Relaxed structures from a DFT study of GaSb (F-43m) with Be on 1.56% of the Ga sites (2.7×10²⁰ cm⁻³); periodic array of neutral dopants, at the undoped r2SCAN+rVV10 lattice

They can include metastable forms, forms that only their symmetry keeps from distorting, and reference structures, such as a clean host or a free molecule. Many lattices were held, and may come from another functional.

A doped cell (1 Be, 63 Ga and 64 Sb atoms), relaxed in r2SCAN on the undoped crystal's lattice:
128
Lattice="0 12.2093 12.2093 12.2093 0 12.2093 12.2093 12.2093 0" pbc="T T T"
Be 0 0 0
Ga 3.013 3.013 0.03
Ga 6.105 6.105 0.006
Ga 9.196 9.196 0.03
Sb 1.427 1.427 1.427
Sb 10.782 10.782 1.427
Sb 4.566 4.566 1.519
Sb 7.643 7.643 1.519
Ga 3.013 0.03 3.013
Ga 0.03 3.013 3.013
Ga 12.179 9.196 3.013
Ga 9.196 12.179 3.013
Ga 6.099 3.053 3.053
Ga 3.053 6.099 3.053
Ga 9.156 6.11 3.053
Ga 6.11 9.156 3.053
Sb 4.566 1.519 4.566
Sb 1.519 4.566 4.566
Sb 7.632 4.578 4.578
Sb 4.578 7.632 4.578
Sb 10.69 7.643 4.566
Sb 7.643 10.69 4.566
Sb 13.735 10.684 4.562
Sb 10.684 13.735 4.562
Ga 6.105 0.006 6.105
Ga 3.053 3.053 6.099
Ga 9.156 3.053 6.11
Ga 0.006 6.105 6.105
Ga 6.105 6.105 6.105
Ga 12.203 6.105 6.105
Ga 3.053 9.156 6.11
Ga 9.156 9.156 6.099
Ga 15.256 9.163 6.098
Ga 6.105 12.203 6.105
Ga 12.209 12.209 6.092
Ga 9.163 15.256 6.098
Sb 7.643 1.519 7.643
Sb 4.578 4.578 7.632
Sb 10.69 4.566 7.643
Sb 1.519 7.643 7.643
Sb 7.632 7.632 7.632
Sb 13.737 7.63 7.63
Sb 4.566 10.69 7.643
Sb 10.684 10.684 7.627
Sb 16.789 10.682 7.63
Sb 7.63 13.737 7.63
Sb 13.734 13.734 7.627
Sb 10.682 16.789 7.63
Ga 9.196 0.03 9.196
Ga 12.179 3.013 9.196
Ga 6.11 3.053 9.156
Ga 3.053 6.11 9.156
Ga 9.156 6.099 9.156
Ga 15.256 6.098 9.163
Ga 0.03 9.196 9.196
Ga 6.099 9.156 9.156
Ga 12.208 9.156 9.156
Ga 18.32 9.163 9.163
Ga 3.013 12.179 9.196
Ga 9.156 12.208 9.156
Ga 15.263 12.211 9.156
Ga 6.098 15.256 9.163
Ga 12.211 15.263 9.156
Ga 9.163 18.32 9.163
Sb 7.643 4.566 10.69
Sb 13.735 4.562 10.684
Sb 4.566 7.643 10.69
Sb 10.684 7.627 10.684
Sb 16.789 7.63 10.682
Sb 7.627 10.684 10.684
Sb 13.736 10.683 10.683
Sb 19.856 10.684 10.684
Sb 4.562 13.735 10.684
Sb 10.683 13.736 10.683
Sb 16.792 13.734 10.684
Sb 7.63 16.789 10.682
Sb 13.734 16.792 10.684
Sb 10.684 19.856 10.684
Sb 10.782 1.427 10.782
Sb 1.427 10.782 10.782
Ga 9.196 3.013 12.179
Ga 6.105 6.105 12.203
Ga 12.209 6.092 12.209
Ga 3.013 9.196 12.179
Ga 9.156 9.156 12.208
Ga 15.263 9.156 12.211
Ga 6.092 12.209 12.209
Ga 12.209 12.209 12.209
Ga 18.327 12.209 12.209
Ga 9.156 15.263 12.211
Ga 15.263 15.263 12.208
Ga 12.209 18.327 12.209
Sb 10.684 4.562 13.735
Sb 7.63 7.63 13.737
Sb 13.734 7.627 13.734
Sb 4.562 10.684 13.735
Sb 10.683 10.683 13.736
Sb 16.792 10.684 13.734
Sb 7.627 13.734 13.734
Sb 13.736 13.736 13.736
Sb 19.856 13.735 13.735
Sb 10.684 16.792 13.734
Sb 16.789 16.789 13.737
Sb 13.735 19.856 13.735
Ga 9.163 6.098 15.256
Ga 6.098 9.163 15.256
Ga 12.211 9.156 15.263
Ga 9.156 12.211 15.263
Ga 15.263 12.208 15.263
Ga 12.208 15.263 15.263
Ga 18.32 15.256 15.256
Ga 15.256 18.32 15.256
Sb 10.682 7.63 16.789
Sb 7.63 10.682 16.789
Sb 13.734 10.684 16.792
Sb 10.684 13.734 16.792
Sb 16.789 13.737 16.789
Sb 13.737 16.789 16.789
Sb 19.841 16.787 16.787
Sb 16.787 19.841 16.787
Ga 9.163 9.163 18.32
Ga 12.209 12.209 18.327
Ga 15.256 15.256 18.32
Ga 18.314 18.314 18.314
Sb 16.787 16.787 19.841
Sb 19.841 19.841 19.841
Sb 10.684 10.684 19.856
Sb 13.735 13.735 19.856
